Task: estimate the MACE-MPA-0 (machine-learned potential) result for Ta2O5 [I4/mmm] (at 10 GPa).
Answer: mean atomic volume 17.7 Å³/atom
As measured, Ta2O5 (Pmmm) at ambient pressure has a volume of 12.73 Å³/atom (diffraction).

Q: What does PBEsol give for rock salt yttrium bismuthide [Fm-3m, no. 225]?
A: The mean atomic volume is 30.3 Å³/atom.

Q: What does PET-MAD-S 1.6 (machine-learned potential) give for ScCd₄ [I4/m, no. 87]?
A: The mean atomic volume is 21.3 Å³/atom.

Q: What does r2SCAN+rVV10 give for SnSiTe [P4/nmm] (+2.4% biaxial strain in the (001) plane)?
A: The mean atomic volume is 25.7 Å³/atom.